Calculations on GaAlO₃ (#8) with GW (G₀W₀@PBEsol) yield a theoretical minimum vertical band gap of 5.268 eV. Measurements on GaAlO3 (alloy, R-3c) find a band gap of 6.45 eV (film, XPS energy-loss onset). With HSE03, we obtain for ordered Sc₀.₆In₀.₂Al₀.₂N (#8) a theoretical minimum vertical band gap of 2.329 eV. With HSE06@PBE, we obtain for BAlAsSb (#160) a theoretical minimum vertical band gap of 1.770 eV. With r²SCAN, we obtain for stannic oxide (SnO₂) (#186) ((0001) plane strained biaxially by +1.5%) a theoretical minimum vertical band gap of 1.835 eV. In the lab, unstrained SnO2 (rutile, P42/mnm) shows a band gap of 3.5 eV. Calculations on SrPbTi₂O₆ (#107) (uniaxially strained by +0.75% along [100]) with PBEsol yield a theoretical minimum vertical band gap of 2.041 eV. Calculations on pyrite-type PtP2 (Pa-3) with PBEsol yield a theoretical minimum vertical band gap of 1.583 eV. Calculations on ordered WS₁.₅Se₀.₅ (#10) with PBE+rVV10L yield a theoretical minimum vertical band gap of 1.307 eV. Calculations on CaCl2 (Fm-3m) with GW (G₀W₀@PBE) yield a theoretical minimum vertical band gap of 7.739 eV. Measurements on CaCl2 (Pnnm) find a band gap of 10.5 eV (single crystal, XPS and quantum yield). With PBE0@PBE, we obtain for WO3 (Pm-3m) (remark: doubtful: the k-mesh, or the interpolation on it, may be too coarse) a theoretical minimum vertical band gap of 3.744 eV. When WO3 (P21/c) is measured, the smallest direct gap is 3.5 eV (direct optical gap, photoelectrochemical). With mBJ, we obtain for wurtzite InSb (P63mc) (+0.75% uniaxial strain along [1-100]) a theoretical minimum vertical band gap of 0.261 eV. In experiments on unstrained InSb (ZnS type, F-43m), the band gap is 0.17 eV (298 K). Calculations on perovskite MgGeO3 (Pnma) (+3% uniaxial strain along [001]) with HSE06@PBE yield a theoretical minimum vertical band gap of 4.452 eV. When unstrained MgGeO3 (Pbca) is measured, the optical gap is 5.68 eV (polycrystal, 295 K, diffuse reflectance). With r2SCAN+rVV10, we obtain for ordered In₀.₅Ga₀.₅S (#187) (uniaxially strained by -2.25% along [11̄00]) a theoretical minimum vertical band gap of 1.580 eV. Calculations on magnesium germanium nitride (MgGeN₂) (#156) (+1% biaxial strain parallel to (0001), zero out-of-plane strain) with HSE06 yield a theoretical minimum vertical band gap of 1.310 eV. Measurements on MgGeN2 (Pna21) find a band gap of 4.28 eV (film, optical transmittance). With HSE06@PBE, we obtain for Ba₃AlPO₇ (#186) a theoretical minimum vertical band gap of 4.952 eV. With PBEsol, we obtain for LaPb2TaO6 (C2/m) (-2.4% biaxial strain in the (001) plane) a theoretical minimum vertical band gap of 1.912 eV. With GW (G₀W₀@PBE), we obtain for rubidium hexafluoroarsenate (RbAsF₆) (#148) (uniaxially strained by -2.4% along [0001]) a theoretical minimum vertical band gap of 10.26 eV. With rSCAN, we obtain for ordered Ba₀.₅Sr₀.₅ZrO₃ (#123) (at p = 3 GPa) a theoretical minimum vertical band gap of 3.881 eV. Calculations on 3R-tungsten disulphide with LDA yield a theoretical minimum vertical band gap of 2.008 eV. As measured, it has a smallest direct gap of 2.06 eV (3R, 77 K, A exciton transition energy, exciton binding not added). With HSE06@PBE, we obtain for SiGe2N4 (P21/m) (+1.5% shear strain between [001] and [010]) a theoretical minimum vertical band gap of 4.183 eV. Calculations on ordered Si₀.₅Ge₀.₅ (#8) (uniaxially strained by -1.5% along [100]) with PBEsol (remark: doubtful: the gap is so narrow that the bands may be crossed or inverted) yield a theoretical minimum vertical band gap of 0.096 eV. With PBE0@PBE, we obtain for Ga2Al4AsPSb4 (P3m1) a theoretical minimum vertical band gap of 1.315 eV. Calculations on HfSiO4 (P-3m1) with PBE (remark: doubtful) yield a theoretical minimum vertical band gap of 3.907 eV. Calculations on ZrGeSiO₆ (#3) with HSE06@PBE yield a theoretical minimum vertical band gap of 6.486 eV. With HSE06@PBE, we obtain for Ga2AlP3 (I-4m2) (+2% biaxial strain in the (110) plane) a theoretical minimum vertical band gap of 2.510 eV. With PBE, we obtain for a sheet of SbVC2 (-1.2% biaxial strain in its plane) a theoretical minimum vertical band gap of 1.486 eV. With HSE06, we obtain for NaBiTe₂ (#141) (+6.75% shear deformation between [110] and [001]) (remark: doubtful: the cells may differ in a second way, such as a distortion that only some of them made, so their differences needn't come from the stated change) a theoretical minimum vertical band gap of 1.014 eV. With PBEsol, we obtain for InPS₄ (#82) (+1.5% biaxial strain parallel to (100), zero out-of-plane strain) a theoretical minimum vertical band gap of 2.363 eV. Measurements on unstrained InPS4 (I-4) find a band gap of 3.44 eV. With PBEsol, we obtain for an ultrathin sheet of tin(IV) sulfide (SnS₂) a theoretical minimum vertical band gap of 1.841 eV. With PBE, we obtain for Mg₂ZnO₃ (#12) a theoretical minimum vertical band gap of 3.182 eV. Calculations on SnTi₃S₈ (#81) (cell parameters taken from SnTi₃Se₈) with PBEsol yield a theoretical minimum vertical band gap of 1.521 eV. With HSE06, we obtain for MgS (P63mc) (-0.75% biaxial strain in the (11-20) plane) a theoretical minimum vertical band gap of 4.560 eV. With PBEsol, we obtain for ordered K₀.₅Na₀.₅Cl (#164) ((0001) plane strained biaxially by -0.75%) a theoretical minimum vertical band gap of 4.765 eV.